Computed values

DFT (PBE) predicts that orthorhombic CoWP (010) [Pnma] (3.8 Å slab) has an E_surf of 2.26 J/m2.

DFT (r2SCAN) gives Bi2RuFeO6 [R3] (remark: not the ground state) a density of states within about 0.4 eV of the Fermi energy of 0.347 states/eV per atom, a spin polarization ratio near the Fermi energy of -93.11 % and a largest local magnetic moment (spin contribution) of 3.715 μB.

DFT (PBE) predicts that the (010) surface of Ca2AgGa [Amm2] (8.2 Å film) has a density of states within about 0.2 eV of the Fermi energy of 0.828 states/eV per atom.

DFT (LDA) predicts that hexagonal MgZnSe2 (10-10) [P63mc] (3.6 Å slab) has an ionisation energy of 6.01 eV.

vdW-DF predicts that monoclinic In3PAsSb [Cm] has a ΔH_f of -0.19 eV/atom.

r2SCAN+SOC gives rhombohedral ZnSiBi2 (11-20) [R3m] (9.0 Å slab) an electron work function of 4.22 eV.

DFT (PBEsol) gives orthorhombic V2SeS (100) [Pmmn] (8.0 Å slab) a mean NN distance of 2.289 angstrom, a slab thickness between the outermost nuclei of 7.002 angstrom and a shortest interatomic distance d_min of 2.173 angstrom.

DFT (PBEsol) gives rhombohedral Ca2MgP2O8 [R-3m] an electron effective mass of 0.46 m₀.

DFT (PBE) gives a (10-10) film of Sc2Pb (about 9 Å thick) an electron work function of 3.56 eV.

DFT (PBEsol) gives a neutral vacancy on the O sublattice (next to 1 Hf and 1 Ti) in orthorhombic Ba3HfTi2O9 [Cmm2] (30-atom host supercell, chemical potentials taken from the elemental phases) a defect formation enthalpy ΔH_f of 6.12 eV.

DFT (PBEsol) gives a slab model of the (100) surface of NiSi (≈8 Å thick, Si → Ge substitution at the outermost Si sites) a density of states within about 0.2 eV of the Fermi energy of 0.562 states/eV per atom.

hybrid DFT (HSE06) gives neutral Pb on the Ba site in cubic Ba2PbTiO6 [Fm-3m] (supercell size: 30 atoms) a calculated largest spacing between adjacent energy levels near the Fermi level of 2.484 eV and a calculated energy gap between occupied and unoccupied states of 2.484 eV.

Experimentally, AgCrS2 (R3m) has a volume of 17.93 Å³/atom (4 K, diffraction). DFT (PBEsol) gives rhombohedral AgCrS2 [R3m] a cell volume per atom of 17.4 Å3/atom.

HSE06@PBE gives α-GeTe (11-20) [R3m] (12.5 Å slab) an ionisation energy of 4.79 eV.

DFT (PBE) gives the (010) surface of VCrH [Cm] (5.8 Å film) (remark: doubtful) an E_surf of 2.53 J/m2.

DFT (PBE) predicts that tetragonal Mg3ZnO4 (100) [I4/mmm] (4.3 Å slab) has a calculated minimum direct band gap of 2.699 eV.

hybrid DFT (HSE06) gives a 2D sheet of trigonal ZrSn3Se8 [P-3m1] (number of layers: 2) a calculated band gap of 0.87 eV.

SCAN predicts that neutral Co on the Ir site in rhombohedral IrCo3Si4 [R3] (32-atom host supercell, chemical potentials taken from the elemental phases) (remark: doubtful: it includes the strain energy of another functional's geometry) has a defect formation enthalpy ΔH_f of 0.39 eV.

DFT (LDA) gives hexagonal NbW2CN2 (11-20) [P-6m2] (8.7 Å slab) a mean NN distance of 2.107 angstrom, a slab thickness between the outermost nuclei of 7.108 angstrom and a shortest interatomic distance d_min of 2.013 angstrom.

HSEsol gives a sheet of SnBiSbTe4 (remark: doubtful) an ionisation energy of 4.69 eV.

PET-OMat-S (machine-learned potential) gives MoGeSi [I4mm] a cell volume per atom of 14.4 Å3/atom.

WC gives B2 ScCd (110) (14.8 Å slab) a density of states within about 0.2 eV of the Fermi energy of 1.266 states/eV per atom.

DFT (PBE) predicts that NiIn2 [I4/mcm] has a ΔH_f of -0.12 eV/atom.

DFT (PBEsol) predicts that Mo substituting for Ta in LaTaO4 [Cmc21] (1 in 4) has an a of 3.943 angstrom, a lattice parameter b of 14.65 angstrom, a c lattice constant of 5.567 angstrom, a mean dopant-site bond length (CN = 6) of 1.958 angstrom and a per-atom volume change ΔV/V_0 of -0.824 %.